According to HSE06, ordered Mg₀.₂₅Zn₀.₇₅S (P3m1) has a theoretical smallest direct gap of 3.584 eV. When Mg0.25Zn0.75S (alloy, P63mc) is measured, the band gap is 3.95 eV (film, 300 K, optical transmission). At the r2SCAN level, TiSi₂C₃ (I4̄m2) ((001) biaxial strain, ε = +1%) shows a theoretical smallest direct gap of 1.132 eV.